Calculated properties

Co2LuSi2 in I4/mmm | r2SCAN meta-GGA | volume: 13.9 Å³/atom
Ni7Pd3 in C2/m | r2SCAN meta-GGA | volume: 12.0 Å³/atom
Al3Pt4Mn in I4/mmm | r2SCAN meta-GGA | volume: 14.5 Å³/atom
erbium oxyselenide in P-3m1 | r2SCAN meta-GGA | volume: 16.6 Å³/atom; vs measured: volume = 16.79 Å³/atom (diffraction)